DFT results

ordered In0.5Ga0.5P0.25Sb0.75 in P3m1, No. 156, uniaxial strain ∥ [0001]: +1.6% by PET-OMAD-S (machine-learned potential) → minimum optical phonon frequency ω_min at the Γ point (imaginary modes negative) 27.62 cm⁻¹
PbSn3Te3Se in Amm2, No. 38 by PET-OMAD-S (machine-learned potential) → heat of formation -0.34 eV atom⁻¹
Cs5AuO2Se in P4/mmm, No. 123 by HSE06 → calculated E_g^dir 2.343 eV
RhAg4 in I4/m, No. 87, uniaxial strain ∥ [001]: +2.4% by MS0 → volume per atom 16.2 Å3/atom
YPd6Zn in P4/mmm by r2SCAN-L (remark: doubtful: it includes the strain energy of another functional's geometry) → heat of formation -0.56 eV atom⁻¹
InGa2Sb3 in Imm2, No. 44 by PBEsol → Θ_D (elastic) 229.4 K
TiReSeTe3 in P3m1, No. 156 by r2SCAN (remark: doubtful: it includes the strain energy of another functional's geometry) → heat of formation -0.34 eV atom⁻¹
KRhO2 in P6_3/mmc, No. 194 by r2SCAN → unit-cell edge length a 3.197 Å, c 11.41 Å, mass density 5.723 g/cm3, avg. NN distance r_NN 2.223 Å
MgYPt4 in F-43m, No. 216, keeping the MgYNi4 lattice by HSE06 → DOS within ~0.2 eV of E_F 0.308 states/eV per atom
ScTiNO2 in I2_12_12_1, No. 24 by TM → hole effective mass (harmonic mean over directions) 0.899 mₑ
rock-salt GaTe in Fm-3m, No. 225, +2.25% biaxial strain parallel to (001) by r2SCAN (remark: without LO-TO splitting) → highest phonon wavenumber at q = 0 (without LO–TO splitting) 104 cm⁻¹ [experimental value: unstrained GaTe (monoclinic layered, C2/m): highest zone-centre phonon = 280 cm⁻¹ (300 K, Raman spectroscopy)]
YTaSb in P4/nmm, No. 129, keeping the YHfSb lattice by optB88-vdW → DOS within ~0.2 eV of E_F 0.694 states/eV per atom